With DFT-r2SCAN, we obtain for the rock-salt TiC(001) surface (4.3 Å thin film) a work function of 3.8 eV. Experiment gives the (001) surface of TiC (Fm-3m) a work function of 3.8 eV ((001) face, experiment quoted from Oshima et al.).
Calculations on the (001) surface of C54 TiSi2 in Fddd (4.2 Å film) with vdW-DF-cx yield a work function of 4.1 eV. In experiments on TiSi2 (Fddd), the work function is 3.95 eV.
With DFT-PBE, we obtain for the (10-10) surface of RhCo in R-3m (5.3 Å film) a work function of 4.6 eV.
With DFT-PBEsol, we obtain for the Ga2CaC2(110) surface in P2/m (7.7 Å thin film) a work function of 3.5 eV.
With PBE+D3(BJ), we obtain for a free-standing 2D crystal of HfSTe in P3m1 (3L) (remark: doubtful) a work function of 4.8 eV.
Calculations on the (100) surface of ScNbB2 in Pmn21 (6.3 Å film) with DFT-r2SCAN yield a work function of 3.5 eV.
Calculations on a free-standing 2D crystal of SnCuO2 in P4mm (2L) with LDA+U (remark: doubtful) yield a work function of 5.4 eV.
Calculations on the SnIn3Au2(10-11) surface in R-3m (4.0 Å thin film) with vdW-DF-C09 yield a work function of 4.1 eV.
With DFT-PBE, we obtain for the (100) surface of FeB-type TiSi in Pnma (16.3 Å film) a work function of 2.9 eV.
Calculations on the IrTiSi2(010) surface in P2_1/m (4.0 Å thin film) with DFT-PBEsol yield a work function of 4.9 eV.
Calculations on the NiFeB2(100) surface in Pmn2_1 (9.2 Å thin film) with DFT-r2SCAN (remark: doubtful) yield a work function of 5.1 eV.
Calculations on the MoW2N3(11-20) surface in P-6m2 (5.7 Å thin film) with DFT-PBEsol yield a work function of 4.5 eV.
With DFT-r2SCAN, we obtain for a slab cut parallel to the (111) plane of Ni3Pt (approximately 8 Å thick) a work function of 4.8 eV.
With DFT-PBE, we obtain for the NbTaSb2(100) surface in Imm2 (5.5 Å thin film) a work function of 4.4 eV.
With DFT-PBEsol, we obtain for the HfTiCrN3(010) surface in Imm2 (4.3 Å thin film) a work function of 3.3 eV.
With PW91, we obtain for the CuAuTi2(110) surface in P4mm (9.0 Å thin film) a work function of 4.4 eV.
Calculations on the (100) surface of Cu3Se2 in P-421m (6.2 Å film) with DFT-r2SCAN yield a work function of 5.5 eV.
With DFT-PBEsol, we obtain for the CrWSi4(110) surface in C2/m (11.6 Å thin film) (remark: doubtful) a work function of 5.0 eV.
Calculations on the B2 CoTi(110) surface in Pm-3m (10.5 Å thin film) with DFT-PBE yield a work function of 4.1 eV.
With PBE+D3(BJ), we obtain for a free-standing 2D crystal of TiOCl in Pmmn (2L) a work function of 5.1 eV.
With DFT-PBE, we obtain for the FeBC(10-10) surface in P6_3mc (4.7 Å thin film) a work function of 4.7 eV.
With DFT-PBE, we obtain for the TiHfN(100) surface in Cmmm (13.9 Å thin film) a work function of 2.9 eV.
With DFT-r2SCAN, we obtain for a slab cut parallel to the (110) plane of PdFeMnSi (~8 Å thick, outermost Fe replaced by Cr) a work function of 4.4 eV.
With vdW-DF-C09, we obtain for the δ-TiN(001) surface (6.3 Å thin film) a work function of 2.9 eV. As measured, TiN (Fm-3m) has a work function of 4.6 eV.